First-principles data

At the SevenNet-l3i5 (machine-learned potential) level, the (110) surface of ZnCl2 (I-42d) (8.3 Å film) shows a surface energy of 0.21 J/m².

At the PBE0@PBE level, the (100) surface of ZrO2 (Pca21) (7.9 Å film) (remark: doubtful: a label or description may not fit the structure that was computed) shows an electron affinity (EA) of 2.66 eV. In experiments on ZrO2 (phase not stated), the electron affinity is 2.5 eV.

At the r²SCAN level, the neutral point defect V(Pt) (site 1 of 6) in monoclinic ordered PtGe0.375Si0.625 (Pm) (relative to the pure elements, supercell of 32 atoms) shows an E_f of 1.71 eV.

At the rev-vdW-DF2 level, monoclinic ordered W0.5Mo0.5Se0.5Te1.5 (P2_1/m) shows a calculated E_gap of 0.69 eV.

At the GGA-PBE level, the point defect As(Si) (next to 2 Ge, 2 Si and 8 Ti) in orthorhombic ordered TiSi0.75Ge0.25 (Fmmm) (with 8.33% arsenic) shows a density of states within about 0.4 eV of the Fermi energy of 0.637 states/eV per atom.

At the PBE+D3(BJ) level, a neutral S-on-Cl antisite in NbS2Cl2 (C2/m) (30-atom cell) shows an average displacement of first-nearest-neighbor atoms away from the defect site of -0.072 Å and a maximum host-atom displacement Δr_max of 0.146 Å.

At the r²SCAN level, Nb substituting for Re in cubic ReO3 (Pm-3m) (1 in 8) shows a length of lattice vector a of 3.781 Å, a doped-site bond distance d_avg, averaged over the 6 nearest neighbours of 1.941 Å and a volume change per atom of 1.227 %.

At the GGA-PBEsol level, rhombohedral Mo6SnS8 (R-3) (remark: doubtful) shows a density of states within about 0.4 eV of the Fermi energy of 0.496 states/eV per atom.

According to PBE+D3(BJ), monoclinic HgPSe3 (C2/c) has a volume per atom of 24.9 Å3/atom. When it is measured, the volume is 25.06 Å³/atom (diffraction).

According to MACE-MPA-0 (machine-learned potential), tetragonal Te3MoO12 (P4/mmm) has a bulk modulus B_0 of 152 GPa.

At the LDA level, orthorhombic Nb2O5 (Cmmm) shows a volume per atom of 13.5 Å3/atom. When Nb2O5 (C2/c) is measured, the volume is 11.91 Å³/atom (diffraction).

At the r²SCAN level, the point defect As(Se) in a sheet of GaSe (site fraction 1/18) shows an electron affinity (EA) of 5.40 eV.

According to r²SCAN, the neutral point defect V(Si) (next to 3 Ge and 1 Si) in rhombohedral ordered Ge0.25Si0.75 (R3m) (in-plane biaxial strain of +1%, (0001) orientation (pseudocubic {111}), 52-atom simulation cell) (remark: doubtful) has a net spin magnetization integrated over the cell of 0.500 μB and a maximum site-projected spin moment of 0.043 μB.

According to GGA-PBE, a (110)-oriented cubic VMn surface (Pm-3m) (15.9 Å thick film) (remark: doubtful) has a density of states within about 0.2 eV of the Fermi energy of 0.680 states/eV per atom.

According to PBE+D3(BJ), the neutral point defect Bi(Br) in monoclinic Sb2BiBrI2 (P2_1) (36-atom host supercell) has an average displacement of first-nearest-neighbor atoms away from the defect site of -0.128 Å and a maximum host-atom displacement Δr_max of 0.608 Å.

At the r²SCAN level, the neutral point defect V(Ti) in orthorhombic TiWAl6 (Cmmm) (32-atom host supercell) shows a density of states within about 0.4 eV of the Fermi energy of 0.293 states/eV per atom.

According to rSCAN, the neutral point defect V(Al) (next to 1 As and 3 P) in rhombohedral ordered AlP0.5As0.5 (R3m) (in-plane biaxial strain of -1%, (0001) orientation (pseudocubic {111}), 28-atom simulation cell) (remark: doubtful: the moment doesn't fit the electron count, so bands are partly filled on this k-mesh) has a calculated width of the largest electronic gap close to E_F of 1.372 eV and a calculated E_LUMO − E_HOMO of 0.000 eV.

According to GGA-PBEsol, a neutral Re vacancy in W3Re (Pm-3n) (32-atom cell) has an average displacement of first-nearest-neighbor atoms away from the defect site of -0.045 Å and a maximum host-atom displacement Δr_max of 0.049 Å.

According to GGA-PBEsol, a (001)-oriented NaCl-type CaSe surface (11.8 Å thick film) has a mean nearest-neighbour distance of 2.901 Å, a separation of the film's two opposite outermost atomic planes of 8.905 Å and a minimum interatomic distance of 2.867 Å.

According to GGA-PBEsol, hexagonal Na3Bi (P63/mmc) has a formation energy from the elements of -0.38 eV per atom. In experiments on it, the formation enthalpy is -190.5 kJ/mol.

At the GGA-PBE level, the point defect Cd(In) in cubic Sc6In2CN (Fm-3m) (site fraction 1/8) shows a length of lattice vector a of 9.021 Å, a doped-site bond distance d_avg, averaged over the 12 nearest neighbours of 3.177 Å and a volume change per atom of 0.028 %.

At the SCAN level, tetragonal Ti2TaCo9 (P4/mmm) shows a formation energy from the elements of -0.15 eV per atom.

According to GGA-PBE, Ti3TaSi4 (Pmmm) has a calculated E_gap of 0.00 eV.

According to GGA-PBEsol, a sheet of Bi2Sb2Se3Te3 (Cm) (1 layer) (remark: doubtful) has an E_vac − E_VBM of 5.57 eV.